KSrBiHfO6 [F-43m] by HSE → theoretical band gap 3.4 eV
SrAg2SiS4 [I222] by evGW0 → theoretical band gap 2.0 eV [measured: SrAg2SiS4 (tetragonal Ag2BaGeS4 type, I-42m): band gap = 2.08 eV (powder, diffuse reflectance)]